Calculated properties

Calculations on chalcopyrite BeGeN2 ((001) in-plane biaxial strain of +2.4%) with HSE03 yield a computed E_g of 3.99 eV. When unstrained BeGeN2 (Pmc21) is measured, the band gap is 4.9 eV (powder, diffuse reflectance).
Calculations on K2I3Cl (P-1, no. 2) with r²SCAN yield a heat of formation of -1.34 eV per atom.
With LDA, we obtain for TaMnIrNi (Pmmm, no. 47) a magnetic moment per atom of 0.51 Bohr magnetons per atom.
Calculations on Pd4Au3Al (I4/mmm, no. 139) with r²SCAN yield a near-Fermi-level density of states (DOS, window half-width ≈ 0.2 eV) of 0.191 states/eV per atom.
Calculations on Li2HfI6 (P-31m, no. 162) with rVV10 (remark: without LO-TO splitting) yield a highest phonon wavenumber at q = 0 (without LO–TO splitting) of 231 1/cm.
With r²SCAN, we obtain for TiMnTe4 (P-3m1, no. 164) (under 1 GPa) a computed E_g of 0.00 eV.
Calculations on LiLa2AuO2Se2 (P-4m2, no. 115) ((001) in-plane biaxial strain of +1.6%) with TM yield an E(ε) − E(0) of 3.620 meV atom⁻¹ and an average in-plane normal stress (+ tensile, − compressive) of 1.976 GPa.
With WC, we obtain for Pd3In2 (P-3m1) (remark: doubtful: it includes the strain energy of another functional's geometry) a heat of formation of -0.38 eV per atom.
With r²SCAN, we obtain for Rb2AuH5 (I4mm, no. 107) a heat of formation of -0.21 eV per atom.
Calculations on Au2ZnGa2 (P-3m1, no. 164) with HSE06 yield a B_0 of 99 GPa.
Calculations on GaAlS2Se (Cm, no. 8) (-1.2% [010] uniaxial strain) with HSE06 yield a computed minimum vertical band gap of 3.148 eV.
With r²SCAN, we obtain for Al7P3As2Sb2 (R3m) (remark: without LO-TO splitting) a highest phonon wavenumber at q = 0 (without LO–TO splitting) of 459 1/cm.